Calculations on a free-standing 2D crystal of zirconium tin selenide ZrSnSe4 (biaxial in-plane strain ε = -0.8%) with PET-MAD-S 1.6 (machine-learned potential) yield a total energy per atom referenced to zero strain of 1.312 meV atom⁻¹ and an avg. in-plane σ2D (tension > 0) of -0.626 N/m.
With LDA, we obtain for FeCoPt2B4 (space group Pm) (+0.8% biaxial strain in the (100) plane) a calculated VBM–CBM gap of 0.0 eV.
With PBEsol, we obtain for the cesium vanadium iodide CsVI3 (space group No. 194) (spins antiparallel between neighbouring (0001) planes) a calculated VBM–CBM gap of 1.1 eV.
Calculations on As4S3Se3 (space group Cm) (-1.5% biaxial strain in the (100) plane) with PBE+D3(BJ) yield a total energy per atom referenced to zero strain of 3.774 meV atom⁻¹ and an avg. in-plane stress (+ = tension) of -1.698 GPa.
Calculations on NbC (space group P63mc) with BLYP (remark: doubtful: it includes the strain energy of another functional's geometry) yield a heat of formation of -0.2 eV per atom. When NbC (Fm-3m) is measured, the formation enthalpy is -140.7 kJ/mol (298 K).
With PBEsol, we obtain for Ca2Ta2O7 (space group Fd-3m) (-0.75% biaxial strain in the (111) plane) a cell parameter a of 10.39 Å, a crystal density of 6.571 g/cc, a nearest-neighbor distance averaged over all atoms of 2.044 Å, a shortest bond length from O to its first coordination sphere of 1.964 Å, a d_max from O to its first coordination shell of 2.257 Å and an out-of-plane strain normal to (111) of 0.407 %. Experiment gives unstrained Ca2Ta2O7 (pyrochlore, Fd-3m) a = 10.42 Å.
With r²SCAN, we obtain for Li3Co3VO8 (space group C2/m) a magnetic moment of 0.1 μB per atom.
Calculations on the lanthanum lutetium gallium oxide LaLuGa2O6 (space group No. 121) with r²SCAN (remark: doubtful) yield a harmonic average of the effective mass of holes over crystal directions of 1.045 m0.
With PBE+rVV10L, we obtain for cubic gallium nitride a Voigt–Reuss–Hill shear modulus of 102.8 GPa, a Hill Young's modulus EH of 258.0 GPa, an elastic stiffness constant C11 of 255.9 GPa, an elastic stiffness constant C12 of 135.7 GPa and an elastic stiffness constant C44 of 147.1 GPa. When it is measured, the C11 is 285 GPa (4.7 K, picosecond acoustics). When GaN (F-43m) is measured, the Young's modulus is 293 GPa (film, Berkovich nanoindentation), the C12 is 149 GPa (film, 515 nm, 295 K, surface Brillouin scattering) and the C44 is 157.7 GPa (film, 515 nm, 295 K, surface Brillouin scattering). When GaN (P63mc) is measured, the shear modulus is 120 GPa (isotropic average).
With r²SCAN, we obtain for η-Hf3N2 (space group R-3m) (+1% biaxial strain in the (0001) plane) an out-of-plane strain normal to (0001) of -0.582 %.
Calculations on Ga2CS (space group No. 156) with PBE (remark: doubtful) yield an elastic stiffness constant C33 of 124.7 GPa and a Poisson's ratio (Hill) of 0.240.
With PBE, we obtain for the barium palladium arsenide BaPd2As2 (space group No. 12) a crystal density of 7.587 g/cc, a nearest-neighbor distance averaged over all atoms of 2.737 Å, a cell parameter a of 11.52 Å, a unit cell dimension b of 4.534 Å, a lattice parameter c of 4.554 Å and an angle between the a and c axes of the conventional cell of 113.1 °.
Calculations on WSTe (space group No. 156) (in the unit cell of HfSTe) with rVV10 (remark: without LO-TO splitting) yield a highest-frequency Γ mode without LO–TO splitting of 220 cm^-1.
Calculations on SbGaAs2 (space group Cm) with PBEsol yield a mean distance d_avg of the 4 nearest atoms from the Sb site of 2.861 Å.
Calculations on TiLi2Al intermetallic (space group No. 225) with PBEsol (remark: without LO-TO splitting) yield a highest-frequency Γ mode without LO–TO splitting of 474 cm^-1.
Calculations on CaCl2-type calcium bromide (+0.5% uniaxial deformation along [010]) with PBEsol yield a me* of 0.78 m0.
With PET-MAD-S 1.6 (machine-learned potential), we obtain for NbPSe (space group No. 71) a mean atomic volume of 17 Å3/atom. In experiments on it, the volume is 17.15 Å³/atom (diffraction).
Calculations on Na2YAgBr6 (space group Fm-3m) with PW91 yield a harmonic average of the effective mass of holes over crystal directions of 0.650 m0.
With HSE03, we obtain for 1T-Li2MnO2 (+1.5% uniaxial deformation along [0001]) a magnetic moment of 1.0 μB per atom.
Calculations on a free-standing 2D crystal of ordered SnS0.5Se0.5 with HSE06@PBE yield an electron affinity of 3.2 eV.
With optB88-vdW, we obtain for the molybdenum rhenium sulfide MoReS4 (space group No. 187) a N(E) within ~0.2 eV of EF of 0.569 states/eV per atom.
Calculations on the hafnium niobium nitride HfNbN2 (space group No. 187) (in the unit cell of TiNbN2) with PBEsol yield a nearest-neighbor distance averaged over all atoms of 2.163 Å and a mean distance d_avg of the 6 nearest atoms from the Hf site of 2.195 Å.
With LDA, we obtain for the chromium molybdenum nitride CrMoN2 (space group No. 166) (remark: not the ground state) a N(E) within ~0.2 eV of EF of 0.711 states/eV per atom, an average electron speed at the Fermi level of 3.442 10⁵ m/s, a degree of spin polarisation around EF of 38.83 % and a largest on-site spin moment of 2.299 μB.
With r²SCAN, we obtain for Mn6IrPt intermetallic (space group No. 187) (remark: doubtful: a missing or small moment may come from starting with too little spin, or none) a heat of formation of 0.2 eV per atom.